Task: estimate the DFT-PBEsol result for K2 S1 Se3 Ta2 [P3m1, #156].
Answer: calculated band gap Eg 0.69 eV

Q: What does OFR2 give for Cr2 Rh3 [I4/mmm, #139] (remark: doubtful: it includes the strain energy of another functional's geometry)?
A: The formation energy from the elements is -0.04 eV atom⁻¹.

Task: estimate the hybrid DFT (HSE06) result for Sr4 Zn1 [I4/mmm, #139] (under biaxial strain of -1.2% in the (100) plane).
Answer: calculated band gap Eg 0.00 eV

Task: estimate the hybrid DFT (HSE06) result for As1 Te1 U1 [P4/nmm, #129] (remark: doubtful: the cells may be in different spin or electronic states, so their differences needn't come from the stated change).
Answer: volume 26.0 A^3/atom
As measured, it has a volume of 25.36 Å³/atom (diffraction).

Q: What does DFT-PBEsol give for Re5 Ta4 Ti1 [P4/mmm, #123] (using the TiTa4Mn5 cell parameters)?
A: The DOS near EF (about ±0.2 eV) is 0.470 states/eV per atom, the polycrystalline shear modulus in the Voigt-Reuss-Hill approximation is 209.3 GPa, the modulus of elasticity (Hill average) is 550.6 GPa, the single-crystal elastic constant C11 is 790.6 GPa, the single-crystal elastic constant C12 is 343.8 GPa and the single-crystal elastic constant C13 is 352.0 GPa.

Task: estimate the HISS result for Mo1 Pd5 [P-62m, #189] (remark: without LO-TO splitting).
Answer: highest phonon wavenumber at q = 0 (without LO–TO splitting) 233 cm⁻¹

Task: estimate the r2SCAN+D4+SOC result for C10H10O4Te2 [P-1, #2] (pressurized to 1.5 GPa).
Answer: harmonic average of the effective mass of holes over crystal directions 1.027 m₀

Q: What does DFT (r2SCAN) give for La2 O2 Pd1 Sb2 Zn1 [P-4m2, #115]?
A: The formation energy from the elements is -2.00 eV atom⁻¹.